We ran HSE06 hybrid DFT on Mn$_{2}$FeSn in F$\bar{4}$3m, no. 216 and found that its lowest optical phonon frequency at Γ (imaginary shown as negative) is 121.2 cm-1.
When AuSn$_{2}$Sb in R$\bar{3}$m, no. 166 is calculated with PET-OMat-S (machine-learned potential), the average volume per atom is 26.5 Å3/atom.
When Sc$_{3}$NbO in Pm$\bar{3}$m, no. 221 is calculated with MACE-MPA-0 (machine-learned potential) (remark: without LO-TO splitting), the top zone-centre optical mode is 393 cm-1.
When 1T-PdSe$_{2}$ in P$\bar{3}$m1, no. 164 (20 GPa) is calculated with DFT (PBEsol), the lowest optical phonon frequency at Γ (imaginary shown as negative) is 129.8 cm-1.
When NbPt2Ni in I-4m2 is calculated with DFT (PBEsol) (remark: without LO-TO splitting), the top zone-centre optical mode is 199 cm-1.
As measured, Ni2CuAl (alloy, Pm-3m) has a formation enthalpy of -155.6 kJ/mol (high-temperature direct reaction calorimetry). When Ni$_{2}$CuAl in P4/mmm, no. 123 is calculated with r2SCAN meta-GGA, the ΔE$_{f}$ is -0.39 eV/atom.
We ran PET-OMat-S (machine-learned potential) on K$_{2}$Na$_{2}$OSe in P4mm, no. 99 and found that its average volume per atom is 23.5 Å3/atom.
We ran r²SCAN+SOC on Ta3Mo5 in Fmmm and found that its electronic DOS in a window of about ±0.2 eV centered on the Fermi energy is 0.492 states/eV per atom.
When AgGa$_{2}$AsTe$_{2}$ in I$\bar{4}$m2, no. 119 is calculated with SevenNet-0 (machine-learned potential), the lowest optical phonon frequency at Γ (imaginary shown as negative) is 37.83 cm-1.
When LaLuV$_{2}$O$_{8}$ in I$\bar{4}$m2, no. 119 is calculated with r2SCAN meta-GGA, the conduction-band effective mass is 1.22 m₀.
We ran B3LYP on ordered CsPbI$_{1.5}$ClBr$_{0.5}$ in Amm2, no. 38 (remark: doubtful: it includes the strain energy of another functional's geometry) and found that its E$_{mix}$ (ref. Cs$_{2}$Pb$_{2}$Cl$_{5}$Br and Cs$_{2}$Pb$_{2}$I$_{5}$Br, both Amm2) is 7.829 meV/atom.
When Ti$_{3}$TaZn$_{2}$ in P$\bar{3}$m1, no. 164 (in the Ti$_{3}$TaSn$_{2}$ lattice) is calculated with rev-vdW-DF2, the electronic DOS in a window of about ±0.2 eV centered on the Fermi energy is 1.492 states/eV per atom.
When Hf$_{2}$MoVN$_{2}$ in Pm, no. 6 is calculated with r2SCAN meta-GGA, the ΔE$_{f}$ is -1.00 eV/atom.
We ran DFT-LDA on NbNiGe in P4/nmm, no. 129 (in the ZrNiGe lattice) and found that its calculated band gap is 0.00 eV.
When Sn7Si5C2 in R3m is calculated with HSE06 hybrid DFT, the electronic DOS in a window of about ±0.4 eV centered on the Fermi energy is 0.244 states/eV per atom.
We ran DFT (PBEsol) on thortveitite-type Mn$_{2}$As$_{2}$O$_{7}$ (remark: not the ground state) and found that its total magnetic moment per atom is 0.91 μB/atom.
When PbO$_{2}$ in Pnnm, no. 58 is calculated with HSE06 hybrid DFT, the calculated minimum direct band gap is 0.495 eV.
When LuAlTa$_{2}$O$_{8}$ in Imm2, no. 44 is calculated with DFT (PBEsol) (remark: without LO-TO splitting), the top zone-centre optical mode is 846 cm-1.
We ran DFT-LDA on ZrTaNb$_{4}$N$_{6}$ in P$\bar{6}$m2, no. 187 and found that its ΔE$_{f}$ is -1.57 eV/atom.
When MgMnPd4Au2N2 in I4/mmm is calculated with HSE06 hybrid DFT (remark: not the ground state), the calculated band gap is 0.00 eV.
When ordered ScTiSi$_{0.5}$Ge$_{0.5}$ in Imma, no. 74 is calculated with HSE06 hybrid DFT, the ΔE$_{f}$ is -0.78 eV/atom.
We ran vdW-DF3-opt2 on ordered TiMo$_{0.5}$W$_{0.5}$Ge$_{2}$Si$_{2}$ in C222, no. 21 and found that its average volume per atom is 14.6 Å3/atom.
We ran optB86b-vdW+U on GdSnN in P4/nmm, no. 129 and found that its calculated band gap is 0.00 eV.
We ran PET-OMAD-S (machine-learned potential) on CdZn$_{2}$SeTe$_{2}$ in I$\bar{4}$m2, no. 119 and found that its ΔE$_{f}$ is -0.45 eV/atom.